In the lab, bulk Si (Fd-3m) shows a smallest direct gap of 3.48 eV. Calculations on the (001) surface of diamond cubic Si (space group Fd-3m) (10.9 Å film, hydrogen-capped) with PW91 yield a theoretical smallest direct gap of 1.196 eV.

In experiments on bulk GeSe2 (P21/c), the band gap is 2.5 eV (crystalline). Calculations on the cristobalite-like GeSe2 (110) surface (space group I-42d, no. 122) (10.2 Å thick film) with HSE06@PBE yield a theoretical smallest direct gap of 2.334 eV.

With DFT-PBEsol, we obtain for the Sn2GeSi (11-20) surface (space group R3m, no. 160) (H-terminated 8.6 Å slab) a theoretical smallest direct gap of 1.066 eV.

Calculations on CaCl2-type CaBr2 with revTPSS yield a theoretical smallest direct gap of 4.889 eV.

Experiment gives Ca2SnO4 (Pbam) a band gap of 5.05 eV. With PBE+D3(BJ), we obtain for Ca2SnO4 (space group Pbam) a theoretical smallest direct gap of 2.859 eV.

With HSE06@PBE, we obtain for the Li3PS2Se2 (110) surface (space group Fmm2, no. 42) (14.4 Å thick film) (remark: doubtful: the step to a band edge, which was taken from another method's bands, may not hold here) a theoretical smallest direct gap of 3.189 eV.

As measured, bulk SnO2 (P42/mnm) has a band gap of 3.6 eV (300 K, optical). Calculations on the (100) surface of rutile SnO2 (space group P42/mnm) (9.5 Å film) with HSE06@PBE yield a theoretical smallest direct gap of 3.234 eV.

With rev-vdW-DF2, we obtain for a nanosheet of SnZrS4 (space group P2/m, no. 10) (layer number N = 1) a theoretical smallest direct gap of 0.850 eV.

Calculations on YScN2 (space group P4/mmm) with DFT-HSE06 yield a theoretical smallest direct gap of 0.956 eV.

Calculations on B3P2N (space group Cmcm, no. 63) with DFT-r2SCAN (remark: doubtful: the gap is so narrow that the bands may be crossed or inverted) yield a theoretical smallest direct gap of 0.256 eV.

Calculations on PtCs2Cl3I3 (space group R3m, no. 160) with PBE0@PBE yield a theoretical smallest direct gap of 2.815 eV.

Experimentally, bulk PbSeO3 (P21/m) has a band gap of 3.17 eV. Calculations on a nanosheet of molybdomenite (PbSeO3) (2 ML) with vdW-DF2 yield a theoretical smallest direct gap of 2.692 eV.

Calculations on the LiAgCl2 (10-10) surface (space group R-3m, no. 166) (6.5 Å thick film) with DFT-PBE yield a theoretical smallest direct gap of 1.356 eV.

In the lab, SiO2 (P42/mnm) shows an optical gap of 8.75 eV (single crystal, 290 K, optical absorption threshold). Calculations on SiO2 (space group Cc, no. 9) with HSE06@PBE yield a theoretical smallest direct gap of 7.360 eV.

Calculations on the Ge-I (111) surface (H-terminated 6.7 Å slab) with HSE03 yield a theoretical smallest direct gap of 1.091 eV.

Calculations on a nanosheet of PtSnS2Se2 (space group P2/m, no. 10) (layer number N = 1) with PBE0@PBE yield a theoretical smallest direct gap of 2.943 eV.

Calculations on GaInSeTe (space group C2, no. 5) with HSE06@PBE yield a theoretical smallest direct gap of 0.888 eV.

With HSE03, we obtain for a sheet of BiSbSTe2 (space group R3m) (2 layers) a theoretical smallest direct gap of 0.703 eV.

Calculations on the (110) surface of Sn7S2Se5 (space group C2/m) (8.1 Å film) with vdW-DF yield a theoretical smallest direct gap of 1.034 eV.

With DFT-HSE06, we obtain for a (001) slab of hessite (Ag2Te) (11.4 Å thick film) a theoretical smallest direct gap of 0.363 eV.

When TiO2 (I41/amd) is measured, the smallest direct gap is 3.98 eV (anatase, experiment quoted from earlier work). With DFT-HSE06, we obtain for anatase TiO2 (space group I41/amd) a theoretical smallest direct gap of 4.008 eV.

Calculations on NbGaS2Se2 (space group Pm, no. 6) with HSE03 yield a theoretical smallest direct gap of 0.367 eV.

Calculations on the KSb2 (010) surface (space group C2/m, no. 12) (6.3 Å thick film) with HSE06@PBE yield a theoretical smallest direct gap of 0.231 eV.

With HSE06@PBE, we obtain for the alpha-LiSiNO (100) surface (13.0 Å thick film) a theoretical smallest direct gap of 5.216 eV.